Calculated properties

According to revTPSS, W4N3 (#139) (remark: doubtful: it includes the strain energy of another functional's geometry) has an enthalpy of formation of 0.05 eV atom⁻¹.
At the GGA-PBE level, Ti4WC5 (#166) (+1.6% biaxial strain in the (0001) plane) shows a unit cell dimension a of 3.114 Å, a c of 37.37 Å, a crystal density of 6.911 g/cm³, an average nearest-neighbour interatomic distance of 2.180 Å, a shortest W–neighbor distance in the first coordination shell of 2.186 Å and a d_max from W to its first coordination shell of 2.186 Å.
According to rev-vdW-DF2, orthorhombic GeS (Pnma) (-1.5% biaxial strain in the (100) plane, other dimensions held) has a hole effective mass mh* harmonically averaged over directions of 0.443 m_0, a strain energy Es of 3.733 meV per atom and a mean in-plane stress σ∥ (positive = tensile) of -1.796 GPa. As measured, unstrained GeS (orthorhombic layered, Pnma) has a hole mass of 2.44 m_e (along c, 77 K, ARPES).
At the GGA-PBEsol level, GaAlO3 (#161) shows an average electron effective mass of 0.33 m_0.